DFT results

In the lab, Ta2N (hexagonal) shows a density of 15.86 g/cm³. DFT-LDA gives Ta2N in R-3m a ρ_calc of 16.04 g/cc, a ⟨d_NN⟩ of 2.163 Å, a unit-cell edge length a of 2.980 Å, a unit-cell edge length c of 15.18 Å and a mean bond length between the Ta site and its 3 nearest neighbours of 2.163 Å.

Measurements on TiN (Fm-3m) find a volume of 9.49 Å³/atom (diffraction). GGA-PBEsol gives rock-salt TiN in Fm-3m an atomic volume of 9 A^3/atom.